Calculated properties

DFT (LDA) predicts that Ag1 In2 P1 S2 (space group I-4m2) has an energy of formation of -0.42 eV/atom.
DFT-HSE06 predicts that Mg6TlGaN (space group F-43m) has a volume of 18.6 Å³/atom.
DFT-PBEsol predicts that Al1 Pt1 (space group P3m1) has a resistivity from phonons at 300 K (in the basal plane) of 16.32 μΩ cm, a resistivity from phonons at 300 K (along c) of 22.66 μΩ cm, an electron-phonon coupling constant λ of 0.397 and an electrons' mean free path at 300 K of 9.326 nm. In the lab, Al1 Pt1 (cubic chiral B20 (FeSi type), P213) shows a resistivity of 51 μΩ cm (single crystal, 300 K, electrical transport).
DFT-r2SCAN gives diindium pentatelluride (In2Te5) (space group I4/m) (remark: without LO-TO splitting) a top optical phonon of 191 cm-1.
PET-OMat-S (machine-learned potential) gives Zr3P4 (space group I-43d) an energy of formation of -1.09 eV/atom.
DFT-r2SCAN gives Nb2 Ta1 W3 (space group P4/mmm) a lattice constant a of 3.229 Å, a lattice constant c of 9.670 Å, a density of 15.12 g/cm³ and a mean distance to the nearest neighbour of 2.793 Å.
DFT-HSE06 predicts that L12 NiAu3 (remark: doubtful: it includes the strain energy of another functional's geometry) has an energy relative to the P4/mmm structure of 48.70 meV/atom.
rigid-ion Morse (force field) predicts that Mg1 O3 Zn2 (space group I-4m2) has a volume of 11.8 Å³/atom.
DFT-HSE06 predicts that ZrSe2 (space group P21/m) has a computed band gap of 1.25 eV. When ZrSe2 (P-3m1) is measured, the optical gap is 1.2 eV (nominal composition, actually Se-deficient, optical measurements).
DFT-r2SCAN predicts that Cs1 In1 S2 (space group C2/c) (in the CsGaS2 lattice) (remark: without LO-TO splitting) has a top optical phonon of 362 cm-1.
PET-MAD-S 1.6 (machine-learned potential) gives F6 Pd1 Sr1 (space group Fm-3m) (biaxial ε∥ = +1%, (001) plane) a volume of 20.4 Å³/atom.
PET-MAD-S 1.6 (machine-learned potential) gives Bi1 Ga4 P1 Sb2 (space group R3m) a volume of 27.4 Å³/atom.
DFT-HSE06 gives strontium aluminum niobate (Sr2AlNbO6) (space group I4/m) (+1.2% axial strain in the [110] direction) a computed smallest direct gap of 4.518 eV.
WC+SOC predicts that alpha-yttrium dicarbide has a density of states within about 0.2 eV of the Fermi level of 0.262 states/eV per atom and a mean Fermi velocity of 9.155 10⁵ m/s.
DFT-r2SCAN predicts that Pd1 Pt6 Ti1 (space group P4/mmm) (at 10 GPa) (remark: without LO-TO splitting) has a top optical phonon of 216 cm-1.
r2SCAN+rVV10 gives Cd1 Pb2 Se4 Sn1 (space group P2/m) a volume of 26.7 Å³/atom.
MS-PBEl gives Ag1 Pt1 Ti2 (space group P4/mmm) a computed band gap of 0.00 eV.
DFT-PBEsol predicts that Ge1 Ti1 Zr1 (space group Pmm2) (remark: doubtful) has a resistivity times mean free path, ρλ (mean over directions) of 15.16 10⁻¹⁶ Ω m².
rSCAN gives Al1 Ga1 N3 Sc1 (space group P3m1) (+1.5% biaxial strain parallel to (0001), zero out-of-plane strain) a computed band gap of 1.73 eV.
DFT-PBEsol gives Rh1 Ru1 Ta1 (space group P63/mmc) a density of states within about 0.2 eV of the Fermi level of 0.504 states/eV per atom, a shear modulus (Hill average) of 91.82 GPa, a Young's modulus (Hill average) of 248.0 GPa, an elastic constant C11 of 466.8 GPa, an elastic constant C12 of 238.8 GPa and an elastic constant C13 of 143.0 GPa.
DFT-r2SCAN predicts that LuTi2Mn3 (space group P4/mmm) (remark: doubtful) has a computed band gap of 0.00 eV.
LAK predicts that Al5 Ni4 Rh1 (space group P4/mmm) has an energy of formation of -0.71 eV/atom.
PET-MAD-S 1.6 (machine-learned potential) predicts that Au1 Ba6 Bi3 Cu2 (space group Immm) has an energy of formation of -0.76 eV/atom.
DFT-r2SCAN gives Al1 Cu1 V2 (space group I4/mmm) a volume of 13.0 Å³/atom.